First-principles data

Task: estimate the GFN1-xTB (tight binding) result for Si2CGe in Pmc21.
Answer: DOS within ~0.4 eV of E$_{F}$ 0.034 states/eV per atom

Task: estimate the PBEsol result for RuCoSi in P$\bar{6}$2m, no. 189.
Answer: a-axis length 6.707 Å and cell length c 2.770 Å

Task: estimate the PBE result for a neutral In vacancy (site 1 of 3) in In3AlN4 in P3m1 (32-atom cell) (remark: doubtful).
Answer: maximum local spin moment 0.246 Bohr magnetons

Task: estimate the r2SCAN result for a neutral tungsten-on-niobium antisite defect (WNb) in Nb$_{2}$W$_{3}$ in I4/mmm, no. 139 (25-atom cell, W-rich growth conditions).
Answer: ΔE$_{f}$ -0.17 eV

Task: estimate the PBEsol result for the (010) face of Ag$_{2}$Cu$_{3}$Al$_{5}$ in C2/m, no. 12 (film thickness 4.1 Å).
Answer: mean NN distance 2.535 Å, extent of the slab's atomic coordinates along the surface normal 2.722 Å and shortest interatomic distance d$_{min}$ 2.499 Å

Task: estimate the PBEsol result for the (001) surface of diamond-cubic Ge in Fd-3m (7.1 Å film, hydrogen-capped).
Answer: EA 3.46 eV

Task: estimate the PBE result for the (001) face of Zn$_{2}$As$_{3}$I in C2/c, no. 15 (film thickness 11.6 Å).
Answer: calculated bandgap 0.00 eV

Q: What does rigid-ion Morse (force field) give for the (100) face of zinc tin trioxide in C2/m, no. 12 (film thickness 19.0 Å)?
A: The surface formation energy is 1.03 J/m^2.

Task: estimate the RPBE result for the (100) surface of Ga2Ta3 in P4/mbm (13.7 Å film).
Answer: DOS within ~0.2 eV of E$_{F}$ 0.565 states/eV per atom

Q: What does LDA give for the (100) face of ordered Ge$_{0.75}$Si$_{0.25}$ in P$\bar{4}$m2, no. 115 (film thickness: 5.9 Å, termination: H)?
A: The ionization potential is 4.69 eV.

Q: What does PET-MAD-S 1.6 (machine-learned potential) give for LaNi$_{2}$Si in R$\bar{3}$m, no. 166?
A: The volume per atom is 17.2 Å^3/atom.
Experiment gives LaNi2Si (R-3m) a volume of 17.63 Å³/atom (293 K, diffraction).

Task: estimate the PBE+D3 result for a neutral vacancy on the selenium sublattice (VSe) (3-fold site) in a sheet of dibismuth triselenide (35-atom host supercell).
Answer: EA 4.85 eV

Q: What does PBEsol+D3(BJ) give for a neutral silicon-on-lead antisite defect (SiPb) in PbSi$_{2}$C$_{3}$ in P6$_{3}$mc, no. 186 (vs. pure elements, 36 atoms/cell) (remark: doubtful: it includes the strain energy of another functional's geometry)?
A: The ΔE$_{f}$ is -4.86 eV.

Task: estimate the LDA result for alpha-quartz silicon(IV) oxide.
Answer: volume per atom 11.8 Å^3/atom
Measurements on SiO2 (P3221) find a volume of 12.56 Å³/atom (diffraction).

Q: What does PBE+D3(BJ) give for a sheet of BiSbTe3 in P21/m (1 layer)?
A: The calculated bandgap is 0.90 eV.

Q: What does PBEsol give for Cu2Sb-type diiron arsenide?
A: The net spin moment is 1.10 μB/atom.

Q: What does PBE give for a substitutional gold impurity at the cobalt site (AuCo) (site 4 of 4) in ordered CoGe$_{0.125}$Si$_{0.875}$ in R3, no. 146 (1 out of 16)?
A: The calculated energy gap between occupied and unoccupied states is 0.000 eV.

Task: estimate the PBE result for ordered In$_{0.25}$Ga$_{0.75}$Sb in P$\bar{4}$3m, no. 215.
Answer: ΔH$_{mix}$ relative to InSb (F$\bar{4}$3m) and GaSb (F$\bar{4}$3m) 12.98 meV/atom

Task: estimate the HSE06@PBE result for a neutral vacancy on the selenium sublattice (VSe) (site 1 of 8) in ordered In$_{0.125}$Ga$_{0.875}$Se in P3m1, no. 156 (48-atom host supercell).
Answer: calculated widest band gap in the vicinity of the Fermi level 0.762 eV and calculated energy gap between occupied and unoccupied states 0.762 eV

Q: What does PBE give for a (110)-oriented film of elemental lithium (~11 Å thick)?
A: The electron work function is 2.96 eV.

Q: What does PET-OMat-S (machine-learned potential) give for the (100) face of IrNiGe$_{2}$ in Pmn2$_{1}$, no. 31 (film thickness 7.3 Å)?
A: The surface formation energy is 1.44 J/m^2.

Task: estimate the MEAM (force field) result for fcc titanium.
Answer: volume per atom 17.4 Å^3/atom
Experiment gives Ti (P63/mmc) a volume of 17.64 Å³/atom (diffraction).

Task: estimate the PBE result for the (11-20) surface of SnGe2SeTe2 in P3m1 (6.3 Å film).
Answer: calculated E$_{g}$^dir 0.676 eV

Task: estimate the PBE+D3(BJ) result for a two-dimensional (2D) nanosheet of platinum disulphide in P$\bar{3}$m1, no. 164 (N = 4 layers).
Answer: ionization potential 5.31 eV